Computed values

When the (100) surface of ScTiTaO6 in #102 (thickness t = 4.7 Å) is calculated with GAM, the electron affinity is 4.41 eV.

We ran TASK on the (11-20) surface of RbIrTe2 in #166 (thickness t = 8.2 Å) and found that its electron affinity is 2.39 eV.

We ran mBEEF on the (110) surface of cubic InP in #216 (thickness t = 18.7 Å) and found that its electron affinity is 4.19 eV. When it is measured, the electron affinity is 4.4 eV ((110) face, derived from the photoelectric threshold).

When an As atom occupying a Se lattice site (As(Se)) (site 1 of 2) in a sheet of In2SSe2 (1 out of 8) is calculated with HISS (remark: doubtful), the electron affinity is 4.79 eV.

When a (110) film of CdSnSb2 (about 14 Å thick, with Bi for the outermost Sb) is calculated with HSE06 hybrid DFT, the electron affinity is 4.08 eV.

When the (100) surface of K2NiF4-type Ca2SiO4 in #139 (thickness t = 3.6 Å) is calculated with r2SCAN meta-GGA, the electron affinity is 1.11 eV.

We ran DFT (PBEsol) on the (11-20) surface of GaSb in #166 (thickness t = 8.7 Å) and found that its electron affinity is 4.17 eV. Measurements on GaSb (cubic, F-43m) find an electron affinity of 4.06 eV (300 K).

When a two-dimensional crystal of TiMnS4 in #10 (1L) is calculated with r2SCAN meta-GGA, the electron affinity is 5.76 eV.

We ran HSE06 hybrid DFT on an As atom occupying a S lattice site (As(S)) in a sheet of SnSSe (1 out of 12) and found that its electron affinity is 5.64 eV.

We ran HSE06 hybrid DFT on the (11-20) surface of RbHgTlCl6 in P312 (10.2 Å film) and found that its electron affinity is 4.82 eV.

When the (110) surface of Tl4ZrTe4 in #12 (thickness t = 8.1 Å) is calculated with DFT-LDA, the electron affinity is 3.81 eV.

We ran HSE12+SOC on the (11-20) surface of Mg2Zn3S4Te in #160 (thickness t = 3.9 Å) and found that its electron affinity is 2.92 eV.